Calculated properties

When Lu5Si3 (No. 193) is calculated with vdW-DF-cx, the atomic volume is 21.8 Å3/atom. Experimentally, it has a volume of 22.35 Å³/atom (diffraction).
We ran PBE0 on indium hydroxide (No. 148) (with r2SCAN cell and atomic positions) and found that its theoretical energy band gap is 5.37 eV. As measured, In(OH)3 (cubic, Im-3) has a band gap of 4.99 eV (powder, UV-vis diffuse reflectance).
When gray arsenic (No. 166) is calculated with HSEsol (remark: it relaxed far from the starting structure), the isotropic shear modulus is 14.1 GPa, the isotropic modulus of elasticity E is 34.3 GPa, the Poisson's ratio (polycrystalline average) is 0.222, the elastic constant C11 is 123 GPa, the elastic constant C12 is 21.3 GPa and the elastic constant C13 is 8.1 GPa. In experiments on it, the Young's modulus is 39 GPa, the C11 is 130 GPa (trigonal, single crystal, 298 K), the C12 is 30.3 GPa (trigonal, single crystal, 298 K) and the C13 is 62.3 GPa (295 K, quoted from Pace et al.).
When wurtzite cadmium sulfide is calculated with r2SCAN+D4, the cell length a is 4.149 angstrom and the lattice parameter c is 6.737 angstrom. In experiments on it, a = 4.135, c = 6.749 Å (wurtzite, 298 K).